DFT results

Within PBE, Tl-2201 (Tl₂Ba₂CuO₆) (space group I4/mmm) (+3% uniaxial strain along [110]) is found to have an average transverse strain of -0.780 %. Within r²SCAN, WNbIrPt intermetallic (space group Pmm2) is found to have a mean density of states in a window of roughly ±0.2 eV centred on E_F of 0.656 states/eV per atom and an average Fermi velocity of 4.593 10⁵ m/s. Within PBE, Be₂Zn₂S₃Se (space group P3m1) is found to have a mean atomic volume of 18.1 Å³ per atom. Within PBEsol, NbRuIrCo (space group Pmmm) is found to have an E_form of -0.34 eV atom⁻¹. MoNi (space group P4/mmm) was studied in PBE, where its mean density of states in a window of roughly ±0.2 eV centred on E_F equals 1.192 states/eV per atom, its average Fermi velocity equals 3.670 10⁵ m/s, its directionally averaged bare plasma frequency equals 6.683 eV, its intraband plasma energy for polarisation parallel to the basal plane equals 7.119 eV, its Drude plasma energy ħω_p along the c axis equals 5.711 eV and its mean ρ_0 × λ over crystal directions equals 5.560 10⁻¹⁶ Ω m². orthorhombic NiSi (space group Pnma) (+0.5% uniaxial strain along [010]) was studied in PBE, where its longest Ni bond length in the first coordination shell equals 2.700 Å and its average transverse strain equals -0.207 %. B2 NiAl (space group Pm-3m) was studied in TPSS, where its mean density of states in a window of roughly ±0.2 eV centred on E_F equals 0.412 states/eV per atom and its average Fermi velocity equals 7.056 10⁵ m/s. Within PBEsol, ordered Mo₀.₇₅W₀.₂₅O₂ (space group P2/m) (on the lattice of Nb3WO8) is found to have a mean density of states in a window of roughly ±0.4 eV centred on E_F of 0.445 states/eV per atom. rock salt RbBr was studied in GW (G0W0@PBE), where its theoretical band-gap energy equals 6.78 eV. As measured, it has a band gap of 7.2 eV. ordered Sn₀.₂₅Si₀.₇₅C (space group P4̄3m) (-1% uniaxial strain along [111]) was studied in PET-MAD-S 1.6 (machine-learned potential), where its elastic strain energy equals 1.677 meV/atom and its uniaxial tensile stress (negative in compression) equals -4.595 GPa. Sr2TiNbO6 (space group P4/mmm) (-1.5% biaxial strain in the (001) plane) was studied in r²SCAN, where its theoretical band-gap energy equals 0.00 eV. Within PBEsol, aluminum scandium indium nitride (AlSc₂InN₄) (space group P4/mmm) is found to have an E_form of -1.18 eV atom⁻¹. Within PBE, B2 YRh is found to have a Voigt–Reuss–Hill shear modulus of 35.25 GPa, a polycrystalline Young's modulus (Hill) of 95.49 GPa, a single-crystal elastic constant C11 of 154.3 GPa, a single-crystal elastic constant C12 of 87.04 GPa, a single-crystal elastic constant C44 of 36.37 GPa and a Poisson's ratio (Hill) of 0.355. ordered Si₃.₅Ge₁.₅C₂ (space group Imm2) (-1.2% biaxial strain in the (001) plane) was studied in PBEsol, where its mean atomic volume equals 13.6 Å³ per atom. Within MACE-MPA-0 (machine-learned potential), Sn₂C₃Si₃ (space group P3m1) (remark: without LO-TO splitting) is found to have a top zone-centre optical mode of 841 cm^-1. Within PBE, cadmium telluride (CdTe) (+3% biaxial strain in the (111) plane) is found to have an elastic strain energy of 12.06 meV/atom and an average in-plane stress (σ_xx + σ_yy)/2 (tensile > 0) of 1.812 GPa. rubidium copper telluride (RbCuTe) (space group P4/nmm) (-0.5% biaxial strain in the (001) plane) was studied in PBE, where its theoretical minimum direct band gap equals 0.577 eV. Within PET-OMat-S+D3(BJ) (machine-learned potential), InGaSe2 (space group P3m1) is found to have a mean atomic volume of 26.8 Å³ per atom. Within r²SCAN, an ultrathin sheet of Sb₂SeTe₂ (+4.8% biaxial strain in its plane) (remark: without LO-TO splitting) is found to have a top zone-centre optical mode of 167 cm^-1. EuFe₂PAs (space group I4mm) was studied in PBE, where its cell length a equals 3.882 Å, its length of lattice vector c equals 10.69 Å, its mass density equals 7.617 g/cm3, its average nearest-neighbour interatomic distance equals 2.405 Å, its min. Eu–1NN distance equals 3.134 Å and its longest Eu bond length in the first coordination shell equals 3.882 Å. Within CHGNet 0.3.0 (machine-learned potential), Pb3HfTi2O9 (space group Cmmm) (at 12 GPa) is found to have a mean atomic volume of 12.4 Å³ per atom. MgZn5Se3Te3 (space group P3m1) was studied in PET-OMAD-S+D3(BJ) (machine-learned potential), where its lowest optical phonon frequency at Γ (imaginary shown as negative) equals 10.77 cm^-1. Within PET-OMat-S (machine-learned potential), IrRhCu₆ intermetallic (space group P6̄m2) (+2.4% biaxial strain in the (0001) plane) is found to have a mean atomic volume of 12.9 Å³ per atom. Within PET-OMat-S (machine-learned potential), MnFeP2 (space group Pmn21) (+2.25% shear strain between [001] and [100]) is found to have an elastic strain energy of 2.408 meV/atom and a shear stress component of 3.049 GPa. Within LDA, Zr3Ta3C4Ge2 (space group P3m1) is found to have an E_form of 0.01 eV atom⁻¹. Within PBE+D3(BJ), ordered Mg₀.₅Zn₀.₅O (space group P4̄m2) (-1.6% biaxial strain in the (110) plane) is found to have a theoretical minimum direct band gap of 1.947 eV. As measured, Mg0.5Zn0.5O (alloy, P63mc) has a band gap of 4.5 eV (film). Fe₅Ni intermetallic (space group Cmmm) (+1.5% biaxial strain in the (001) plane, other dimensions held) was studied in PET-OMat-S (machine-learned potential), where its elastic strain energy equals 5.858 meV/atom and its average in-plane stress (σ_xx + σ_yy)/2 (tensile > 0) equals 5.297 GPa. lutetium scandium sulfide (Lu₃ScS₄) (space group Pm3̄m) was studied in LDA (remark: doubtful: it includes the strain energy of another functional's geometry), where its E_form equals -2.08 eV atom⁻¹. Within PET-OMat-S (machine-learned potential), Al2AsSb (space group P3m1) (-3% biaxial strain in the (0001) plane, other dimensions held) (remark: without LO-TO splitting) is found to have a top zone-centre optical mode of 367 cm^-1. Ag₃Au₃Sn₂ intermetallic (space group R3m) was studied in PET-OMat-S (machine-learned potential) (remark: without LO-TO splitting), where its top zone-centre optical mode equals 123 cm^-1. chromium molybdenum nitride (CrMoN₂) (space group P6₃/mmc) was studied in PBE (remark: doubtful), where its mean atomic volume equals 9.1 Å³ per atom. Within PBEsol, Sn7Si (space group P3m1) is found to have a mean atomic volume of 33.0 Å³ per atom.